LDA run on magnesium cadmium zinc oxide MgCdZnO₃ [No. 8], (001)-plane biaxial strain: +1.5%, cell clamped out of plane finished: electron band mass = 0.16 m_e
PET-OMat-S (machine-learned potential) run on RuCo2Ni2Si10 [R3m], -1.5% uniaxial strain along [1-100] finished: E_strain = 0.948 meV/atom, uniaxial stress (tension positive) = -1.638 GPa
PET-OMAD-S (machine-learned potential) run on PbSiGe₂ [No. 160] finished: lowest ω_opt(Γ) (< 0 if imaginary) = 29.18 cm-1
SCAN run on SnSe2, sheet, +3% biaxial strain in its plane (remark: doubtful: the differences between the cells may be largely numerical noise or rounding) finished: lowest ω_opt(Γ) (< 0 if imaginary) = 116.9 cm-1
PET-OMat-S (machine-learned potential) run on CoNi₃Ge₂Si₂ [No. 6] finished: Voigt–Reuss–Hill shear modulus = 64.45 GPa, modulus of elasticity (Hill average) = 170.0 GPa, ν_H = 0.319, v_L (polycrystal) = 5.845 km s⁻¹, polycrystalline transverse sound velocity = 3.013 km s⁻¹, Debye characteristic temperature from elastic data = 429.8 K
LDA run on Ba3In2O6 [I4/mmm], -1.6% biaxial strain in the (100) plane finished: electron band mass = 0.30 m_e
LDA run on CuGeO2 [P4/nmm] finished: volume = 13 Å3/atom
Stillinger-Weber (force field) run on Hg₈S₄Te₃Se [No. 156] finished: K_0 = 53 GPa
PBE run on lead aluminum zirconium oxide PbAl₂ZrO₆ [No. 123], under an applied pressure of 16 GPa finished: volume = 10 Å3/atom
PBEsol run on zirconium carbosulfide MAX phase, under an applied pressure of 7.5 GPa finished: volume = 14 Å3/atom; vs measured: Zr2CS (P63/mmc) at ambient pressure: volume = 15.12 Å³/atom (diffraction)
LDA run on tin ditelluride, 2D sheet finished: work function = 5.2 eV
PBE run on manganese indium oxide MnIn₂O₄ [No. 227], -1.5% biaxial strain parallel to (001) (remark: without LO-TO splitting) finished: highest Γ-point phonon frequency = 535 cm-1